Computed values

We ran WC on the (112̄0) SrLaZn₂Si₂ surface (space group P3̄m1, No. 164) (6.3 Å thick layer) and found that its work function is 3.3 eV.
We ran r²SCAN+D3(BJ) on HfPtSe₃Te (space group Pm, No. 6) and found that its volume is 25 Å³/atom.
We ran HSE06 on Ge₅Sb₃ (space group Pm3̄m, No. 221) and found that its calculated band gap is 0.0 eV.
When the (100) NaFeP surface (space group P4/nmm, No. 129) (11.3 Å thick layer) is calculated with PET-OMat-S (machine-learned potential), the surface energy is 1.1 J/m2.
We ran r²SCAN+SOC on the (100) BaSr₂Zn₄ surface (space group Immm, No. 71) (6.6 Å thick layer) and found that its density of states within about 0.2 eV of the Fermi level is 0.774 states/eV per atom.
We ran PBEsol on YScNb3C4 (space group Cm) and found that its energy of formation is -0.6 eV/atom.
When Sr substituting for Ba in BaOsF6 (space group R-3m) (1 in 4) is calculated with HSE06 (remark: doubtful), the calculated widest gap near the Fermi level is 2.180 eV.
We ran r2SCAN on a neutral In-on-Sb antisite (next to 4 In) in In3AlAs2Sb2 (space group Pmm2) (32-atom cell) and found that its mean outward shift of the defect site's first shell of neighbours is -0.016 Å and its largest shift of a host atom is 0.195 Å.
When Au₂SbF₈ (space group C2/m, No. 12) is calculated with rev-vdW-DF2, the energy of formation is -1.5 eV/atom.
We ran rev-vdW-DF2 on TaWS₄ (space group Pmmn, No. 59) (remark: doubtful: it includes the strain energy of another functional's geometry) and found that its energy of formation is -1.1 eV/atom.
We ran PBEsol on NiCu2Sn4 (space group C2/m) and found that its energy of formation is -0.1 eV/atom.
When the (11-20) surface of MgSnF6 (space group R-3) (10.6 Å film) is calculated with r2SCAN, the ionization energy is 9.9 eV.
When lanthanum on the calcium site in CaPd₄P₂ (space group P4₂/mnm, No. 136) (12.5% La doping) is calculated with r²SCAN+SOC, the density of states within about 0.4 eV of the Fermi level is 0.508 states/eV per atom.
We ran HSE06 on a neutral aluminum self-interstitial in CaPd₄Al₆ (space group P6̄m2, No. 187) (33 atoms per supercell, pure elements as reference) (remark: doubtful: it includes the strain energy of another functional's geometry) and found that its defect formation energy is 1.2 eV.
When Heusler ScPd2Al (space group Fm-3m) is calculated with PET-MAD-S 1.6 (machine-learned potential), the energy of formation is -1.0 eV/atom.
When the (112̄0) PtAg₃ surface (space group R3̄m, No. 166) (5.6 Å thick layer) is calculated with HSE06, the calculated band gap is 0.0 eV.
When PtCoNiCu₃ (space group Cm, No. 8) is calculated with MS0 (remark: doubtful: it includes the strain energy of another functional's geometry), the energy of formation is 0.0 eV/atom.
We ran HSE06 on a sheet of PbSnS2 (space group P21/c) (3 layers) and found that its ionization energy is 4.7 eV.
Experiment gives Cd0.75Hg0.25Te (alloy, F-43m) an optical gap of 1.03 eV (film, electrodeposited, annealed at 300 C, optical absorption). We ran HSE06 on zinc on the cadmium site (site 2 of 2) in ordered Cd₀.₇₅Hg₀.₂₅Te (space group Pmm2, No. 25) (1 of 12 replaced) and found that its calculated widest gap near the Fermi level is 1.139 eV and its calculated gap between filled and empty levels is 1.139 eV.
When gold on the copper site (next to 12 Cu) in AgCu₄ (space group I4/mmm, No. 139) (1 of 20 replaced) is calculated with PBEsol, the substitution energy is -0.2 eV.
When the (110) surface of Fe5Al4Si (space group P4/mmm) (4.0 Å film) is calculated with HSE06 (remark: doubtful: it includes the strain energy of another functional's geometry), the surface energy is 0.9 J/m2.
As measured, bulk Ba2CdTeO6 (I4/m) has a band gap of 3.3 eV (powder, diffuse reflectance). When the (110) double perovskite Ba₂CdTeO₆ surface (11.8 Å thick layer) is calculated with HSE06, the calculated band gap is 2.5 eV.
We ran PBEsol on In substituting for Ge (9-fold site) in NiCo2Ge2 (space group Pmma) (1 in 12) and found that its density of states within about 0.4 eV of the Fermi level is 0.765 states/eV per atom.
We ran PBEsol on InSnBr₃ (space group R3̄, No. 148) and found that its energy of formation is -0.8 eV/atom.